{"formula": "cubic rhenium trioxide", "case": "5 GPa", "xc": "SCAN", "mean atomic volume [Å³ per atom]": 12.8, "measured": "ReO3 (Pm-3m) at ambient pressure: volume 13.02 Å³/atom (diffraction)"}
{"formula": "rhombohedral GaAl3N4", "sg": "R-3m", "case": "-0.75% (11-20) biaxial strain", "xc": "MACE-MPA-0 (machine-learned potential)", "mean atomic volume [Å³ per atom]": 8.6}
{"formula": "Na2MgSi2O6", "sg": "R-3", "xc": "GGA-PBE", "mean atomic volume [Å³ per atom]": 12.4}
{"formula": "rhombohedral MnFe2Al", "sg": "R-3m", "case": "+1% (11-20) biaxial strain", "xc": "SevenNet-l3i5+D3(BJ) (machine-learned potential)", "mean atomic volume [Å³ per atom]": 11.3}
{"formula": "orthorhombic YScInN3", "sg": "Cmmm", "xc": "SevenNet-0+D3(BJ) (machine-learned potential)", "mean atomic volume [Å³ per atom]": 12.9}
{"formula": "monoclinic Sr2CrOF6", "sg": "Cc", "xc": "PBE+U", "mean atomic volume [Å³ per atom]": 13.8}
{"formula": "tetragonal silicon carbide", "sg": "I-4m2", "xc": "GFN1-xTB (tight binding)", "mean atomic volume [Å³ per atom]": 11.5, "measured": "SiC (R3m): volume 10.36 Å³/atom (diffraction)"}
{"formula": "delta-MoN", "sg": "P63mc", "case": "at 10 GPa", "xc": "PET-MAD-S 1.6 (machine-learned potential)", "mean atomic volume [Å³ per atom]": 9.7, "measured": "MoN (P63mc) at ambient pressure: volume 10.01 Å³/atom (diffraction)"}